layered LiCoO2 (space group R-3m)
functional: revPBE+D3
polycrystalline shear modulus G: 97.7 GPa
isotropic Young's modulus: 243 GPa
effective isotropic Poisson ratio: 0.244
single-crystal elastic constant C11: 364 GPa
single-crystal elastic constant C12: 103 GPa
single-crystal elastic constant C13: 74.2 GPa
measured: shear modulus 80 GPa (pulse-echo ultrasound), Young's modulus 198 GPa (pulse-echo ultrasound), Poisson's ratio 0.24 (pulse-echo ultrasound)

hexaindium heptasulfide (space group P2₁/m)
functional: PBE0
heat of formation: -0.64 eV atom⁻¹

C12A7 (space group I-4)
functional: HSE06
a-axis length: 12.007 Å
cell parameter along the c axis: 11.906 Å

scheelite-type BaWO4 (space group I41/a)
functional: HSEsol
remark: of the electrons alone, at long wavelengths
refractive index (RI): 1.80
refractive index anisotropy (Δn): 2.17e-05
measured: refractive index 1.84 (tetragonal, at 1064 nm)

La3 S4 (space group I-43d)
functional: LAK
volume per atom: 25.1 Å^3/atom
measured: volume 23.76 Å³/atom (diffraction)

Co3 S2 Sn2 (space group R-3m)
functional: r2SCAN+D4
spin contribution to the Co magnetic moment: 0.43 Bohr magnetons
measured: ordered moment 0.3 μB (rhombohedral shandite, for Co, earlier transport measurements as cited)

c-boron arsenide, on the r2SCAN structure
functional: DD-r2SCANH with spin-orbit coupling
calculated energy band gap: 1.81 eV
measured: band gap 1.82 eV (zincblende)

olivine magnesium orthosilicate
functional: revTPSS
polycrystalline shear modulus G: 78.7 GPa
isotropic Young's modulus: 195 GPa
effective isotropic Poisson ratio: 0.240
single-crystal elastic constant C11: 193 GPa
single-crystal elastic constant C12: 70.0 GPa
single-crystal elastic constant C13: 66.9 GPa
measured: shear modulus 81.2 GPa (olivine, single crystal, 298 K, Hill average of single-crystal constants, resonance), Young's modulus 201.39 GPa (forsterite), Poisson's ratio 0.242 (296 K, quoted from Chung)

hexagonal sodium antimonide (space group P6₃/mmc)
functional: OFR2
heat of formation: -0.50 eV atom⁻¹
measured: formation enthalpy -0.5117 eV/atom (298 K)

pentatitanium trisilicide (space group P6₃/mcm)
functional: SCAN
net spin moment: 0.00 μ_B/atom

cubic spinel cadmium chromite
functional: LDA
heat of formation: -1.90 eV atom⁻¹

trirutile-type nickel tantalate
functional: r2SCAN
spin contribution to the Ni magnetic moment: 1.66 Bohr magnetons
measured: ordered moment 1.6 μB (for Ni, 1.5 K, neutron powder diffraction)

monoclinic MoO2 (space group P21/c)
functional: revTPSS
heat of formation: -1.89 eV atom⁻¹
measured: formation enthalpy -588.9 kJ/mol (298 K)

C14 YOs₂
functional: r2SCAN+D3
net spin moment: 0.00 μ_B/atom

CaC2-type barium carbide
functional: PBEsol
heat of formation: 0.16 eV atom⁻¹
measured: formation enthalpy -18 kcal/mol (298 K)

lawrencite (ferrous chloride) (space group R-3m)
functional: BEEF-vdW
volume per atom: 22.9 Å^3/atom
measured: volume 21.91 Å³/atom (diffraction)

corundum-type Mg4Ta2O9 (space group P-3c1)
functional: B3LYP
remark: of the electrons alone, at long wavelengths
refractive index (RI): 1.86
refractive index anisotropy (Δn): 0.0199

lithium metasilicate (space group Cmc2₁)
functional: PBE0
heat of formation: -2.64 eV atom⁻¹
measured: formation enthalpy -1648.5 kJ/mol (298 K)

skutterudite rhodium triantimonide
functional: r2SCAN
a-axis length: 9.316 Å
measured: a = 9.232 Å (skutterudite, 298 K)

Cr (space group Im-3m)
functional: PBE
polycrystalline shear modulus G: 127 GPa
isotropic Young's modulus: 311 GPa
effective isotropic Poisson ratio: 0.222
single-crystal elastic constant C11: 437 GPa
single-crystal elastic constant C12: 60.8 GPa
single-crystal elastic constant C13: 60.8 GPa
measured: shear modulus 115 GPa (polycrystal, 298 K), Young's modulus 289 GPa (293 K), Poisson's ratio 0.2134 (298 K, quasi-isotropic), C11 346 GPa (single crystal), C12 67.8 GPa (bcc, single crystal, 298 K, adiabatic)

B2 cesium iodide
functional: optB88-vdW
volume per atom: 47.0 Å^3/atom
measured: volume 47.62 Å³/atom (diffraction)

Sc2Al (space group P63/mmc)
functional: HSEsol
net spin moment: 0.20 μ_B/atom

C15 ZrMo₂ (space group Fd-3m)
functional: PBE
a-axis length: 7.613 Å
measured: a = 7.6 Å (C15)

RbPb2Br5 (space group I4/mcm)
functional: r2SCAN+rVV10
heat of formation: -1.32 eV atom⁻¹